Calculated properties

| Formula | Symmetry | Case | Functional | Remark | Cell volume per atom [Å3/atom] | observed |
|---|---|---|---|---|---|---|
| tetragonal ordered AlP0.5As0.5 | P4/mmm | - | PET-MAD-S 1.6 (machine-learned potential) | - | 17.3 | - |
| rhombohedral ZnSe (zinc monoselenide) | R-3m | - | r²SCAN+D3(BJ) | - | 24.8 | ZnSe (F-43m): volume = 22.76 Å³/atom (diffraction) |
| HfPtCuIn | P4/nmm | - | r²SCAN | - | 17.8 | - |
| monoclinic GeLa3S2 | C2/c | - | r²SCAN | - | 27.4 | - |
| orthorhombic Hf-Co-Zn compound Hf2Co2Zn | Immm | - | SOGGA | - | 14.8 | - |
| monoclinic CuHgAlSe3 (copper mercury aluminum selenide) | Cm | - | AM05 | - | 24.3 | - |
| PdPtFe6 | P-6m2 | - | GGA-PBEsol | doubtful: it relaxed to a cell whose proportions differ from the given one's by over 8% | 11.4 | - |
| tetragonal Al-Ni compound Al3Ni4 | I4/mmm | - | r²SCAN+rVV10 | - | 11.8 | - |
| AgInTeS | I212121 | +1% uniaxial strain along [100] | r²SCAN | - | 29.0 | - |
| tetragonal Fe-Al-Sn compound FeAlSn | I4mm | - | r²SCAN | - | 15.4 | - |
| cubic La-Pd-Zn compound LaPd4Zn | F-43m | - | GGA-PBEsol | - | 17.7 | - |
| rhombohedral As2B7Bi3Sb2 | R3m | - | GGA-PBEsol | - | 17.6 | - |
| tetragonal Li-Nb-Ir-Al compound LiNbIrAl | P-42m | biaxially strained by -0.8% in the (100) plane | HSEsol | - | 14.2 | - |
| ZrGa2-type Al2Ti | - | - | EAM (force field) | - | 17.1 | volume = 16.09 Å³/atom (diffraction) |
| cubic CrNi3S4 (chromium nickel sulfide) | P-43m | - | PET-OMat-S (machine-learned potential) | - | 17.5 | - |
| tetragonal Cu9In2Ge (copper indium germanide) | P4/mmm | - | HISS+SOC | - | 13.6 | - |